Computed values

## ordered Ga0.5Al0.5N (P3m1, no. 156)
r²SCAN+rVV10 results
calculated widest gap near the Fermi level: 3.131 eV
calculated gap between filled and empty levels: 3.131 eV

## Y2Ga2AlInN6 (P1, no. 1)
HSE results
calculated widest gap near the Fermi level: 3.238 eV
calculated gap between filled and empty levels: 3.238 eV

## Cs2MnTe2 (C2/c), neutral Te vacancy, 30-atom cell
r²SCAN results
calculated widest gap near the Fermi level: 1.416 eV
calculated gap between filled and empty levels: 1.416 eV

## w-BN, neutral missing nitrogen atom, supercell size: 36 atoms
GGA-PBEsol results
calculated widest gap near the Fermi level: 3.437 eV
calculated gap between filled and empty levels: 0.000 eV
expt.: undoped BN (phase not stated): band gap = 6.4 eV (300 K, indirect)

## Cs2SiAsP (Ima2, no. 46), neutral phosphorus-on-arsenic antisite, supercell size: 30 atoms
GGA-PBE results
calculated widest gap near the Fermi level: 1.199 eV
calculated gap between filled and empty levels: 1.199 eV

## WMoS3Se (P3m1, no. 156), neutral tungsten-on-molybdenum antisite, supercell size: 24 atoms
HSE06@PBE results
calculated widest gap near the Fermi level: 1.263 eV
calculated gap between filled and empty levels: 1.263 eV

## ZnSe (I-4m2), neutral Zn interstitial, under +1.2% of biaxial strain in the (001) plane, 32-atom cell
WC results
calculated widest gap near the Fermi level: 0.682 eV
calculated gap between filled and empty levels: 0.294 eV
expt.: undoped ZnSe (cubic, F-43m): band gap = 2.67 eV (300 K)

## Bi2InSbTe6, nanosheet
HSE results
calculated widest gap near the Fermi level: 0.769 eV
calculated gap between filled and empty levels: 0.769 eV

## Pb4SnTe5 (R-3m)
GGA-PBEsol results
calculated widest gap near the Fermi level: 0.475 eV
calculated gap between filled and empty levels: 0.475 eV
expt.: Pb0.8Sn0.2Te (alloy, Fm-3m): band gap = 0.21 eV (300 K, p-type, near-surface region, from extrapolation of capacitance curve, electrolyte capacitance-voltage)

## wurtzite AlP (P6_3mc, no. 186), substitutional sulfur on the phosphorus site, dopant: S, 12.5%
GGA-PBEsol results
calculated widest gap near the Fermi level: 1.644 eV
calculated gap between filled and empty levels: 0.000 eV
expt.: undoped AlP (phase not stated): band gap = 2.5 eV (at 0 or 4 K)

## Mg2Cd2Se3Te (P3m1, no. 156), neutral missing cadmium atom (next to 4 Se), supercell size: 32 atoms
HSEsol results
remark: doubtful: the moment doesn't fit the electron count, so bands are partly filled on this k-mesh
calculated widest gap near the Fermi level: 1.469 eV
calculated gap between filled and empty levels: 0.000 eV
net spin moment of the cell: 1 μB
largest spin moment on one atom: 0.253 μB

## SnSe2, neutral Se-on-Sn antisite in a sheet, 36-atom cell
PBE+D3(BJ) results
calculated widest gap near the Fermi level: 0.873 eV
calculated gap between filled and empty levels: 0.873 eV

## Mo2S3Se (P3m1)
HSE06@PBE results
remark: doubtful: the step to a band edge, which was taken from another method's bands, may not hold here
calculated widest gap near the Fermi level: 1.204 eV
calculated gap between filled and empty levels: 1.204 eV
expt.: Mo2S3Se (alloy, P63/mmc): optical gap = 1.79 eV (1 layer, photoluminescence)

## AlPO4 (I-4, no. 82), substitutional gallium on the aluminum site, 1/5 substitution
r²SCANh results
calculated widest gap near the Fermi level: 7.106 eV
calculated gap between filled and empty levels: 7.106 eV
expt.: undoped AlPO4 (phase not stated): optical gap = 8.1 eV

## ordered AlP0.375As0.625 (Cm, no. 8), substitutional selenium on the arsenic site (site 3 of 5), 1/10 substitution
PBEsol0 results
calculated widest gap near the Fermi level: 1.867 eV
calculated gap between filled and empty levels: 0.000 eV

## willemite-II Si3N4 (I-43d, no. 220), neutral missing silicon atom, supercell size: 28 atoms
GGA-PBE results
calculated widest gap near the Fermi level: 3.328 eV
calculated gap between filled and empty levels: 0.000 eV
expt.: undoped Si3N4 (amorphous): band gap = 5.0 eV (approximate value)

## MgCd2Zn3O6 (P3m1, no. 156), neutral missing cadmium atom (site 2 of 2), supercell size: 36 atoms
PW91 results
remark: doubtful: the moment doesn't fit the electron count, so bands are partly filled on this k-mesh
calculated widest gap near the Fermi level: 0.272 eV
calculated gap between filled and empty levels: 0.000 eV

## GaTeCl, nanosheet
HSE06@PBE results
calculated widest gap near the Fermi level: 3.144 eV
calculated gap between filled and empty levels: 3.144 eV

## FeSbO4 (Cmmm), F substituting for O (next to 1 Fe and 2 Sb), 1 in 16
HSEsol results
remark: doubtful: the moment doesn't fit the electron count, so bands are partly filled on this k-mesh
calculated widest gap near the Fermi level: 2.045 eV
calculated gap between filled and empty levels: 0.000 eV
net spin moment of the cell: 0.500 μB
largest spin moment on one atom: 4.251 μB

## ScInN2 (R-3m), neutral Sc vacancy, 28-atom cell
mBJ results
calculated widest gap near the Fermi level: 2.416 eV
calculated gap between filled and empty levels: 0.000 eV

## In2Ga2AlP5 (Cm), Pb substituting for In (site 1 of 2), 1 in 6
GGA-PBE results
calculated widest gap near the Fermi level: 0.808 eV
calculated gap between filled and empty levels: 0.000 eV

## SiP, neutral silicon-on-phosphorus antisite (site 1 of 3) in a sheet, supercell size: 36 atoms
GGA-PBEsol results
calculated widest gap near the Fermi level: 1.213 eV
calculated gap between filled and empty levels: 0.474 eV

## Ga2AlAs2Sb (Cm, no. 8)
HSE06+D3(BJ) results
calculated widest gap near the Fermi level: 0.955 eV
calculated gap between filled and empty levels: 0.955 eV

## Na4HgP2 (R-3m, no. 166)
HSE results
calculated widest gap near the Fermi level: 1.628 eV
calculated gap between filled and empty levels: 1.628 eV